Computed values

Q: What does DSH give for In incorporated on the Si sublattice in BaUSi₂O₈ (Cmcm) (sublattice concentration 1/4)?
A: The calculated widest gap in the density of states around E_F is 3.091 eV, the calculated HOMO-LUMO gap is 2.737 eV, the net μ_spin per cell is 1 μB and the maximum atom-resolved spin moment is 0.383 μB.

Q: What does vdW-DF-cx give for La substituting for Ca in Sr2CaTaO6 (P21/c) (1 in 4) (remark: doubtful: it includes the strain energy of another functional's geometry)?
A: The energy of substitution is -2.71 eV.

Q: What does optPBE-vdW give for NpIrSn (101̄0) (P6̄2m) (6.3 Å thick film)?
A: The total magnetic moment per atom is 1.19 Bohr magnetons per atom.

Task: estimate the PBEsol result for Ag₃Zn₃Ga₂ (C2/m).
Answer: formation energy -0.02 eV atom⁻¹

Q: What does vdW-DF-cx give for IrB₃ (P6̄m2)?
A: The N(E) within ~0.4 eV of E_F is 0.435 states/eV per atom.

Task: estimate the HSE06 result for MgPb₃SnS₅ (R3m).
Answer: calculated energy gap 0.51 eV

Task: estimate the PBEsol result for RhWO₅ (Pmma) (remark: doubtful).
Answer: atomic volume 11.3 Å3/atom

Task: estimate the PBEsol result for Sc₃Mn₂IrSnGe₂ (Amm2).
Answer: total magnetic moment per atom 0.60 Bohr magnetons per atom

Q: What does PET-OMat-S (machine-learned potential) give for Mg₄NiAu₂ (101̄0) (R3̄m) (5.2 Å thick film)?
A: The E_surf is 1.00 J m⁻².

Q: What does PET-MAD-S 1.6 (machine-learned potential) give for Au₂Cu₃ (R3̄m)?
A: The formation energy is 0.09 eV atom⁻¹.

Q: What does r2SCANh give for K₂Mn₃S₄ (P2/c) (remark: not the ground state)?
A: The calculated widest gap in the density of states around E_F is 2.287 eV, the calculated HOMO-LUMO gap is 2.287 eV and the maximum atom-resolved spin moment is 4.454 μB.

Q: What does BLYP give for yttrium monosilicide (P2₁/m)?
A: The N(E) within ~0.4 eV of E_F is 0.570 states/eV per atom.

Q: What does PBEsol give for Co₄Pd (P3̄m1)?
A: The bulk elastic modulus is 231 GPa.

Q: What does MS-B86bl give for Au incorporated on the Mg sublattice (site 1 of 2) in magnesium disulfate (P1̄) (sublattice concentration 1/4)?
A: The calculated widest gap in the density of states around E_F is 3.175 eV and the calculated HOMO-LUMO gap is 0.969 eV.

Task: estimate the r2SCAN+rVV10 result for InMnF₃ (Ama2) (remark: not the ground state; doubtful: it relaxed to a cell whose proportions differ from the given one's by over 8%).
Answer: calculated energy gap 2.06 eV

Task: estimate the PBEsol result for a neutral Hf vacancy (site 1 of 4) in Hf₃CN₂ (P1̄) (24-atom cell, chemical potentials of the pure elements).
Answer: defect formation enthalpy ΔH_f 4.56 eV

Q: What does r2SCAN+D3(BJ) give for ZnTe (P-3m1)?
A: The lattice constant a is 4.268 Å and the cell parameter along the c axis is 7.146 Å.

Task: estimate the AM05 result for P incorporated on the As sublattice (next to 4 Ga) in In₂Ga₂BAs₅ (I4̄m2) (sublattice concentration 1/25) (remark: doubtful: it includes the strain energy of another functional's geometry).
Answer: energy of substitution -0.14 eV

Q: What does PET-MAD-S 1.6 (machine-learned potential) give for Sr incorporated on the Ba sublattice (9-fold site) in Ba₅Al₅P (P6̄m2) (sublattice concentration 1/15)?
A: The energy of substitution is 0.29 eV.

Q: What does HSE12 give for Au incorporated on the Rh sublattice in Mg₃TiRh₄ (P4/mmm) (sublattice concentration 1/16)?
A: The N(E) within ~0.4 eV of E_F is 0.241 states/eV per atom.

Q: What does PBEsol give for Au₄Ag₃Sn₂ (C2/m)?
A: The min. internuclear distance is 2.856 Å.

Q: What does WC give for Re substituting for Pt in Pt2Si3 (P63/mmc) (25% Re)?
A: The N(E) within ~0.4 eV of E_F is 0.386 states/eV per atom.

Q: What does r²SCAN give for CrNiN₂ (110) (I4̄2d) (9.1 Å thick film) (remark: doubtful)?
A: The vacuum work function is 5.24 eV.

Task: estimate the TASK result for Nb incorporated on the Si sublattice in high-pressure clinoenstatite (magnesium metasilicate) (C2/c) (sublattice concentration 1/8).
Answer: net μ_spin per cell 0.997 μB and maximum atom-resolved spin moment 0.816 μB

Experimentally, In5P2As3 (alloy, F-43m) has a band gap of 0.79 eV (film, 77 K, photoluminescence).
Task: estimate the HISS result for In₅P₂As₃ (100) (C2) (9.5 Å thick film).
Answer: calculated energy gap 1.53 eV

Q: What does r²SCAN give for Hf incorporated on the La sublattice in SrLa₂O₄ (Fd3̄m) (sublattice concentration 1/8) (remark: doubtful)?
A: The energy of substitution is 0.79 eV.

Q: What does r²SCAN give for F incorporated on the O sublattice (site 2 of 3) in Ca₃MgO₄ (Pmmm) (sublattice concentration 1/16) (remark: doubtful: the moment doesn't fit the electron count, so bands are partly filled on this k-mesh)?
A: The net μ_spin per cell is 0.528 μB and the maximum atom-resolved spin moment is 0.031 μB.

Q: What does r²SCAN give for Cd₃Hg₂Zn₂S₇ (Cm)?
A: The lattice constant a is 7.017 Å, the unit-cell parameter b is 4.052 Å and the cell parameter along the c axis is 23.59 Å.

Q: What does r2SCAN+SOC give for Rh₃Ga (100) (Pmmn) (4.4 Å thick film) (remark: doubtful: it includes the strain energy of another functional's geometry)?
A: The E_surf is 1.69 J m⁻².

Q: What does PBEsol give for Hf₈Sn (I4/mmm)?
A: The N(E) within ~0.2 eV of E_F is 1.007 states/eV per atom.

Task: estimate the r2SCAN+rVV10 result for Ge substituting for Al (site 2 of 2) in Sc2GaAl2N5 (R3m) (1 in 8).
Answer: energy of substitution 4.22 eV

Q: What does r²SCAN give for CuMnBiSe₃ (010) (P2₁/m) (5.9 Å thick film) (remark: not the ground state)?
A: The E_surf is 0.46 J m⁻².